Ca3O5Si [No. 129] by DFT-r2SCAN => shallow-donor binding energy in the hydrogenic effective-mass approximation 53.26 meV, effective donor Bohr radius aD 9.1 Å, static dielectric constant for point-charge screening 15.5
NaTlTa2O7 [Imma] by DFT-r2SCAN => ion-clamped dielectric constant (r²SCAN) 5.12
T′-La2O4Pd by DFT-r2SCAN => volume per atom 14.9 Å³/atom [measured: volume 14.82 Å³/atom (diffraction)]
N4Si2W [No. 194] by r2SCAN+rVV10 => volume per atom 10.4 Å³/atom
Nd8O9Se3 [No. 12] by DFT-r2SCAN (remark: 4f moments left out) => magnetic moment 0.00 μB per atom
Li2AlF5 [Cmcm] by DFT-r2SCAN => heat of formation -3.52 eV/atom
Ca3GeSe2S2 [P21] by r2SCAN+rVV10 => volume per atom 24.3 Å³/atom
O3SZn4 [No. 121] by HISS => band gap calculated with HISS 3.12 eV, calculated difference between the lowest direct and fundamental band gaps (E_dir − Eg) in HISS 0.00 eV
Co3Ga2Y [No. 65] by DFT-r2SCAN => volume per atom 15.1 Å³/atom [measured: Co3Ga2Y (P6/mmm): volume 15.18 Å³/atom (diffraction)]
ThCr2Si2-type Pd2Sb2Sr by DFT-r2SCAN => calculated electronic band gap 0.00 eV [measured: band gap 0 eV (ThCr2Si2 type, a metal, no gap)]
Nb2S [No. 129] by r2SCAN+D4 => mass density 6.97 g/cm3, E_hull (compound itself excluded from the hull) 32 meV atom⁻¹, DOS(EF) 0.68 per eV per atom
AuIn2KS4 [No. 164] by r2SCAN+rVV10 => mass density 5.24 g/cm3, E_hull (compound itself excluded from the hull) 6 meV atom⁻¹, cohesive energy 3.62 eV/atom
needle-like HfSe3Sr [No. 62], neutral Se vacancy by DFT-r2SCAN => change in total cell magnetization due to one vacancy 0.00 Bohr magnetons
Ba2CaMoO6 [Fm-3m] by DFT-r2SCAN => magnetic moment 0.00 μB per atom
Ga2Al2C [R-3m], (0001) surface by DFT-r2SCAN => work function Φ 4.84 eV
CsCuHfSSe2 [No. 63] by DFT-HSE06 => calculated minimum direct energy gap 1.43 eV, mass density 6.07 g/cm3
HfO4Sn [No. 10] by the study of doping limits (r2SCAN, against HSE06's band edges) => n-type Fermi-level limit below EC -1.11 eV
MnSnAs2 [I-42d] by HSE06+D3 => calculated electronic band gap 1.66 eV
AlSbTeZn [No. 31] by DFT-r2SCAN => heat of formation -0.41 eV/atom
F2HfN6Y6 [No. 166] by r2SCAN+rVV10 => volume per atom 13.8 Å³/atom
Ca7O10Sc2(001) [No. 63] by DFT-r2SCAN => surface formation energy 0.98 J m-2
baddeleyite-type O2Ti by DFT-r2SCAN => ion-clamped dielectric constant (r²SCAN) 6.89 [measured: O2Ti (rutile, P42/mnm): electronic permittivity 7.37 (weighted mean over directions)]
B2 FeRh by DFT-r2SCAN => mass density 9.85 g/cm3, E_hull (compound itself excluded from the hull) -33 meV atom⁻¹, cohesive energy 5.28 eV/atom, DOS(EF) 0.85 per eV per atom
Ba4Bi3KSr3Te3(3-1-21) [No. 146] by r2SCAN+rVV10 => surface formation energy 0.59 J m-2